First-principles data

compound  space group  system  functional  volume [Å³/atom]  experiment
Y4GeSi3O14  Pm  -  r2SCAN  13  -
Tl2Si2O5  Pbcn  -  r2SCAN  17  -
CuAlS2  P-4m2  -  r2SCAN  18  CuAlS2 (I-42d): volume 18.38 Å³/atom (diffraction)
Li4Ag3Se  Cmcm  -  r2SCAN  17  -
Y3C2S  P63/mmc  -  PBEsol  18  -
BiAsSe2S  R3m  -  rev-vdW-DF2  25  -
beryllium hydride  Cmce  -  r2SCAN  10  BeH2 (Ibam): volume 8.09 Å³/atom (diffraction)
Be4Si11H21  P-1  -  r2SCAN  16  -
scandium nickel borocarbide  Cmcm  -  r2SCAN  10  -
RbAuZn2  R3m  -  r2SCAN  28  -
Ti2O3  Pca21  -  r2SCAN+U  11  Ti2O3 (R-3c): volume 10.44 Å³/atom (diffraction)
Nb2ON2F  Cmmm  -  r2SCAN  12  -
K4CuIn5Se10  Cc  -  r2SCAN+rVV10  28  -
orthorhombic perovskite rubidium niobate  -  -  r2SCAN  14  volume 13.63 Å³/atom (300 K, diffraction)
chalcopyrite ZnGeSb2  -  -  HSE06  29  -
LiInGaGeSb  R3m  -  r2SCAN+rVV10  24  -
Be2Ge2As3P  C2  -  r2SCAN  19  -
In4AsTe3  Pm-3m  -  r2SCAN  28  -
molybdenum(VI) oxide  Pc  -  r2SCAN  13  MoO3 (Pnma): volume 12.68 Å³/atom (diffraction)
LiAlSiS4  I-4  -  r2SCAN+rVV10  20  -
tungsten diselenide  C2/m  -  r2SCAN+rVV10  21  WSe2 (P63/mmc): volume 20.15 Å³/atom (diffraction)
CsVSe2  C2/c  -  r2SCAN  33  -
Zn2HfTiN4  Pc  -  r2SCAN  11  -
calcium metaniobate  C2/m  -  r2SCAN  14  CaNb2O6 (Pbcn): volume 12.41 Å³/atom (diffraction)
Sc7Si12  P6/m  -  PBEsol  17  -
K2MgSn  P63/mmc  -  HSE06+D3  33  -
Ba2LuAlO5  P21/m  -  r2SCAN  16  -
FeMo2O4  I41/amd  -  r2SCAN+U  12  -
Tl4WO5  P1  no spin  r2SCAN+rVV10  22  -
DyZrB4  P6/mmm  -  r2SCAN  11  -
Ag3TaTe4  P-43m  -  r2SCAN+rVV10  32  -
beryllium silicate  Pc  -  r2SCAN  9  Be2SiO4 (R-3): volume 8.75 Å³/atom (298 K, diffraction)